Simulation summary

Crystal & Symmetry & System & lab value & Theory & Remark & Mean atomic volume [A^3/atom] \\
\hline
Fe2Zn2OS3 & C222 & - & - & hybrid DFT (HSE06) & - & 18 \\
Cs2NaInI4 & P2/m & +2% biaxial strain in the (001) plane & - & MACE-MPA-0 (machine-learned potential) & - & 50 \\
ordered Cd2Se0.5S0.5Po & I-4 & - & - & rVV10 & - & 33 \\
SnSiGe5C & Pm & - & - & DFT (r2SCAN) & - & 21 \\
Y2GaC & R-3m & - & - & DFT (r2SCAN) & - & 21 \\
SrO2 & P4_2/mnm & - & SrO2 (I4/mmm): volume 13.76 Å³/atom (diffraction) & DFT-PBEsol & - & 15 \\
SnO & Pmn2_1 & -1% equibiaxial strain in (001) & unstrained SnO (P4/nmm): volume 18.13 Å³/atom (296 K, diffraction) & DFT (LDA) & doubtful: it relaxed to a cell whose proportions differ from the given one's by over 8% & 17 \\
TiRu2 & P-6m2 & - & - & DFT-PBEsol & - & 14 \\